When rhombohedral magnesium cyanamide [R3̄m] is calculated with B3PW91, the theoretical direct band gap is 2.516 eV.
We ran PBE0 on Mg2STe [P3m1] (at 1 GPa) and found that its theoretical direct band gap is 3.070 eV.
When AuH4WNS4 [I-4] (on the lattice of AgH4WNS4) is calculated with DD-PBE0+SOC, the theoretical direct band gap is 2.711 eV.
We ran LC-ωPBE+SOC on monoclinic Pb₂CdS₂Se [Cm] (+2% biaxial strain in the (001) plane) and found that its theoretical direct band gap is 4.895 eV.
We ran HSE06 hybrid DFT on MgAuGaSe3 [Cm] and found that its theoretical direct band gap is 0.687 eV.
When tetragonal Li₂ScBO₄ [I4̄] is calculated with AM05, the theoretical direct band gap is 5.253 eV.
We ran HISS+SOC on TiZr3SSe7 [P3m1] (+1% biaxial strain in the (0001) plane) and found that its theoretical direct band gap is 1.135 eV.
We ran TASK on orthorhombic Rb₂AuBi [Cmcm] (on the lattice of Rb2AgBi) and found that its theoretical direct band gap is 2.163 eV.
We ran r2SCAN0 on 27R-silicon carbide [R3m] (+1.5% uniaxial strain along [1-100]) and found that its theoretical direct band gap is 5.216 eV. In the lab, unstrained SiC (3C, F-43m) shows a smallest direct gap of 6.0 eV (298 K).
We ran HSE06 hybrid DFT on monoclinic Al₄GaNPAs₃ [Cm] and found that its theoretical direct band gap is 1.244 eV.
When cubic zinc peroxide (+3% biaxial strain in the (001) plane) is calculated with HSE06 hybrid DFT, the theoretical direct band gap is 4.433 eV, the E(ε) − E(0) is 12.12 meV per atom and the half-trace of the in-plane stress tensor (compression negative) is 6.157 GPa.
When orthorhombic Ca₂PtO₄ [Imma] is calculated with r2SCAN meta-GGA, the theoretical direct band gap is 1.640 eV.
When monoclinic NaGaAs [C2/m] (+1.12% shear strain between [001] and [010]) is calculated with MS0, the theoretical direct band gap is 0.590 eV.
When alpha-quartz SiO2 [P3221] (at 3 GPa) is calculated with r2SCAN meta-GGA, the theoretical direct band gap is 7.069 eV. In the lab, SiO2 (P42/mnm) at ambient pressure shows an optical gap of 8.75 eV (single crystal, 290 K, optical absorption threshold).
When LaLuCu2O2Se2 [P4mm] (+2% biaxial strain in the (100) plane, other dimensions held) is calculated with PBEsol+U, the theoretical direct band gap is 1.010 eV.
When tetragonal Ca₃AsBrCl₂ [P4/mmm] is calculated with HSE06 hybrid DFT, the theoretical direct band gap is 2.642 eV and the hole effective mass (harmonic mean over directions) is 0.429 mₑ.